Computed values

With r2SCAN, we obtain for Ba3PaO6 (R-3) a N(E_F) of 0.44 per eV per atom.
With r2SCAN, we obtain for Sr2ScHO3 (P4/nmm) an effective hole mass parallel to the ab plane of 2.9 m₀ and an effective hole mass along the crystallographic c axis of 2.8 m₀.
Calculations on LaFeCoSi2 (I-4m2) with r2SCAN yield a maximum spin moment within an atomic sphere of 1.41 μB.
Calculations on stannite copper zinc silicon sulfide with r2SCAN yield an effective hole mass parallel to the ab plane of 1.0 m₀ and an effective hole mass along the crystallographic c axis of 0.91 m₀.
Calculations on CsUTiSe5 (Pmma) with r2SCAN+rVV10 yield an enthalpy of formation of -1.4 eV atom⁻¹.
With r2SCAN, we obtain for HfTaGa6 (P4/mmm) a Hf 5d contribution to N(E_F) in states per eV per Hf atom of 0.36, a Ta 5d contribution to N(E_F) in states per eV per Ta atom of 0.40, a Ga 4s contribution to N(E_F) in states per eV per Ga atom of 0.008 and a Ga 4p contribution to N(E_F) in states per eV per Ga atom of 0.063.
Calculations on CoPd6Cu (Fm-3m) with r2SCAN yield an interband part of Im ε(ω) at a photon energy of 0.5 eV of 101, an interband part of Im ε(ω) at a photon energy of 0.75 eV of 65, an interband part of Im ε(ω) at a photon energy of 1 eV of 42, an interband part of Im ε(ω) at a photon energy of 1.25 eV of 32, an interband part of Im ε(ω) at a photon energy of 1.5 eV of 26 and an interband part of Im ε(ω) at a photon energy of 2 eV of 18.
Calculations on Pb3Cr2(PO4)4 (P2_1/c) with r2SCAN+U yield an occupation n_6s per Pb atom of 1.9, a lead 6s band centre (filled states only, valence band top at zero) of -5.37 eV, an occupation n_6p per Pb atom of 0.8, a lead 6p band centre (filled states only, valence band top at zero) of -3.68 eV, an occupation n_3d per Cr atom of 4.0 and a chromium 3d band centre (filled states only, valence band top at zero) of -2.16 eV.
With r2SCAN, we obtain for La4Co2Ni (I-42d) a color coordinate L* of 83, an a* of 3, a b* of 1 and a CIELAB chroma C* of 3.
Calculations on Na2Li2TiSe4 (I-42m) with r2SCAN+rVV10 shifted to the HSE06 gap yield a refractive index perpendicular to the c axis at 589 nm of 2.20 and a RI at 589 nm (along c) of 2.15.
Calculations on YMgPd2 (Fm-3m) with r2SCAN yield a color coordinate L* of 77, an a* of -4, a b* of 21 and a CIELAB chroma C* of 21.
As measured, Mg2SiO4 (Imma) has a longitudinal speed of sound of 9.69 km/s (single crystal, VRH average of single-crystal elastic constants), a transverse speed of sound of 5.73 km/s (single crystal, VRH average of single-crystal elastic constants) and a Debye temperature of 888 K (β-phase, 298 K, from elastic constants, from room-temperature elastic moduli). As measured, Mg2SiO4 (Pnma) has a mean speed of sound of 5.553 km/s (measured elastic constants). Calculations on wadsleyite (magnesium orthosilicate) with r2SCAN yield a K/μ of 1.49, a speed of sound (longitudinal) of 9.68 km/s, a transverse wave speed c_T of 5.76 km/s, an average elastic wave velocity v_m of 6.37 km/s, a T_D of 893 K and a κ_L,min of 2.6 W/(m·K).
With r2SCAN+U, we obtain for LiNiAcF6 (P312) a local magnetic moment on Ni of 1.75 μB.
Calculations on Li2MgCrF6 (P1) with r2SCAN+U yield a m_e* at 2° from c of 8.2 m₀ and a m_e* at 20° from a of 35 m₀.
With r2SCAN+U, we obtain for V4OF11 (C2) a hole eff. mass (12° from [10−1]) of 6.6 m₀, a m*_h,b of 10 m₀ and a hole eff. mass (16° from [101]) of 25 m₀.
With r2SCAN, we obtain for Y3ScAl8 (R3m) an average Bader volume of Y of 16.9 Å³, an average Bader volume of Sc of 13.5 Å³ and an average Bader volume of Al of 21.4 Å³.
Calculations on ZnCrF5 (C2/c) with r2SCAN+U yield a cell volume per atom of 12 A^3/atom.
With r2SCAN, we obtain for Zr2FeNi3 (R-3m) a main component V_zz of the EFG tensor at Zr of -0.63 ×10²¹ V/m², an EFG asymmetry parameter η at the Zr site of 0.00, a size of the Zr NMR quadrupolar coupling C_Q of 2.69 MHz, a frequency of the uppermost Zr NQR line of 0.806 MHz, a main component V_zz of the EFG tensor at Fe of -0.81 ×10²¹ V/m² and an EFG asymmetry parameter η at the Fe site of 0.00.
Calculations on Au7Ge (Fm-3m) with r2SCAN yield a main component V_zz of the EFG tensor at Ge of 0.00 ×10²¹ V/m².
Calculations on CaHf7O15 (P1) with r2SCAN yield an electron effective mass at 8° from [1−10] of 6.3 m₀, an electron effective mass at 10° from [11−1] of 17 m₀ and an electron effective mass at 13° from [111] of 23 m₀.
With r2SCAN, we obtain for Mo4Fe3 (P6/mmm) a rigidity modulus of 83.0 GPa, a modulus of elasticity of 221 GPa, a Poisson's ratio ν of 0.33, a ρ of 9.50 g/cc, a bulk modulus of 217 GPa and a universal anisotropic index of 0.63.
Calculations on Mg2Zr2NiPtZn2 (P-4m2) with r2SCAN yield a color coordinate L* of 75, an a* of -1, a b* of 0.00 and a CIELAB chroma C* of 2.
With r2SCAN+U, we obtain for Sr2YCo2GaO7 (Ima2) a C11 of 192 GPa, a C12 of 70.0 GPa, a C13 of 66.7 GPa, a C22 of 196 GPa, a C23 of 64.2 GPa and a C33 of 221 GPa.
Calculations on YCoNi2 (R-3m) with r2SCAN yield an occupation n_4d per Y atom of 2.3, an occupied Y 4d band centre relative to E_F of -2.68 eV, an occupation n_3d per Co atom of 7.8, an occupied Co 3d band centre relative to E_F of -2.46 eV, an occupation n_3d per Ni atom of 8.8 and an occupied Ni 3d band centre relative to E_F of -2.21 eV.